DFT results

Compound & Space group & Case & Method & Remark & E_f [eV per atom] & measured \\
\hline
MgZnSiO4 & Cm & - & r²SCAN+rVV10 & doubtful: it includes the strain energy of another functional's geometry & -2.5 & - \\
Ni5AgCu4Bi2 & Cm & - & MACE-MPA-0 (machine-learned potential) & - & 0.2 & - \\
VTa5C6 & C2/m & - & r²SCAN & - & -0.7 & - \\
Mn2Zr2CSi2 & I4/mmm & - & HSE06 & doubtful: it includes the strain energy of another functional's geometry & -0.3 & - \\
Ba2Ca2Au4BiSb3 & Cm & - & optB88-vdW & doubtful: it includes the strain energy of another functional's geometry & -0.9 & - \\
ZrWSe4 & P2/m & - & rVV10 & - & -0.7 & - \\
Gd3TiO & P-4m2 & - & r²SCAN & doubtful & -1.1 & - \\
SnTe2 & P-3m1 & - & LDA & - & -0.1 & - \\
cubic Y2O3 & - & - & r²SCAN & - & -3.9 & formation enthalpy -1905 kJ/mol (C-type) \\
CrCo2PtN & P4/mmm & - & PBEsol & - & -0.2 & - \\
Ru2SiGe & P-3m1 & - & WC & doubtful: it includes the strain energy of another functional's geometry & -0.4 & - \\
Co4AsP3O4 & Cm & - & PBEsol & - & -1.0 & - \\
HAlSeO5 & C2/c & - & MACE-MPA-0 (machine-learned potential) & - & -1.6 & - \\
Cd2Hg2SeTe3 & Ima2 & - & TM & doubtful: it includes the strain energy of another functional's geometry & -0.2 & - \\
Ag12Sn2BiPb & I4/mmm & - & r²SCAN & - & 0.1 & - \\
CsYCdCl6 & P312 & - & MACE-MPA-0 (machine-learned potential) & - & -2.0 & - \\
Co3CuInBi & P3m1 & - & RPA@PBEsol & doubtful: it includes the strain energy of another functional's geometry & 0.3 & - \\
ZrVMoGa4 & I-4m2 & - & HSE06 & - & -0.4 & - \\
Cd3MgS3Se & P4/mmm & - & SOGGA & doubtful: it includes the strain energy of another functional's geometry & -0.7 & - \\
Pb3ZnS4 & Pmn21 & - & r²SCAN & - & -0.6 & - \\
CuAg2NbS3Te & Cm & Cm site ordering, fraction of unlike pairs = 50% & PBEsol & - & -0.5 & - \\
In4BAs4Sb & R3m & - & PBEsol & - & 0.1 & - \\
RbLiCrO4 & P31c & - & WC & doubtful: it includes the strain energy of another functional's geometry & -2.1 & - \\
TaNb5As6 & Amm2 & - & PET-OMat-S (machine-learned potential) & - & -0.6 & - \\
AgZnNbO4 & C2 & C2-type ordering & AM05 & doubtful: it includes the strain energy of another functional's geometry & -1.7 & - \\
Cd3Hg3SSe5 & P3m1 & - & r²SCAN & doubtful: it includes the strain energy of another functional's geometry & -0.5 & - \\
HfZrSnS3Se3 & Cm & - & rev-vdW-DF2 & - & -1.1 & - \\
BiTe & Fm-3m & - & r²SCAN & - & -0.1 & BiTe (P-3m1): formation enthalpy -34 kJ/mol (298 K, EMF of concentration cells) \\
Ti2Se & P63/mmc & - & PBEsol & - & -0.8 & - \\
Mg2NiLi & Fm-3m & - & r²SCAN & - & -0.1 & - \\
Ag2SbF8 & C2/m & - & rev-vdW-DF2 & - & -1.8 & - \\
Be2GeSiAs4 & I-4 & - & r²SCAN & - & -0.3 & - \\